Calculated properties

With RPA@r2SCAN, we obtain for cubic intermetallic ScRuRhGa in F-43m an enthalpy of formation of -0.7 eV/atom.
With PBEsol, we obtain for monoclinic cadmium tin zinc telluride (CdSnZn2Te4) in C2/m a frequency of the lowest Γ-point optical mode (negative values denote imaginary frequencies) of 47.27 cm⁻¹.
Calculations on orthorhombic palladium boride (Pd2B) in Pnnm with PBEsol yield a mean density of states in a window of roughly ±0.2 eV centred on E_F of 0.268 states/eV per atom.
Calculations on Cu2InGaSe3S in P1 with SevenNet-0 (machine-learned potential) yield a B_0 of 55 GPa.
Calculations on tetragonal gallium orthoarsenate in I-4 with TASK yield a directionally averaged hole effective mass (harmonic mean) of 3.674 m_0.
Calculations on In2CO in P-4m2 with r²SCAN yield a calculated band gap of 0.0 eV.
Calculations on yuanjiangite (AuSn) (+0.5% uniaxial strain along [0001]) with PBEsol (remark: without LO-TO splitting) yield a highest phonon wavenumber at q = 0 (without LO–TO splitting) of 159 cm⁻¹.
With r²SCAN, we obtain for trigonal Zn3S2Te in P3m1 (-1.5% biaxial strain in the (0001) plane, other dimensions held) a mean nearest-neighbor separation of 2.360 angstrom, a shortest bond length from Zn to its first coordination sphere of 2.298 angstrom and a longest Zn–neighbour distance in the first coordination sphere of 2.616 angstrom.
Calculations on AuCuGa2Se4 in I-4 (on the lattice of AuCuIn2Se4) with PBEsol yield a frequency of the lowest Γ-point optical mode (negative values denote imaginary frequencies) of 27.14 cm⁻¹.
Calculations on cubic intermetallic MgNbOsGa in F-43m with PBEsol yield an electron band mass of 0.33 m_0.
With r²SCAN, we obtain for CuAl2-type CuIn2 in I4/mcm an enthalpy of formation of 0.0 eV/atom.
Calculations on post-perovskite calcium ruthenium trioxide with r²SCAN yield a Voigt–Reuss–Hill shear modulus of 91.69 GPa, an E_VRH of 235.4 GPa, a Voigt-Reuss-Hill Poisson ratio ν_VRH of 0.284, a longitudinal sound speed in the polycrystalline material of 7.337 km s⁻¹, a polycrystalline transverse sound velocity of 4.030 km s⁻¹ and an elastic-constant Debye temperature T_D of 599.1 K. In the lab, it shows a Debye temperature of 607 K (polycrystal, calorimetric, low-temperature heat capacity).